Ho6Co2Ga (Immm): calculated and measured properties

Volume. Measurements give 23.72 Å³/atom (diffraction). Calculations give 23.72 Å³/atom with DFT (PBE) and 23.67 Å³/atom with DFT (r2SCAN).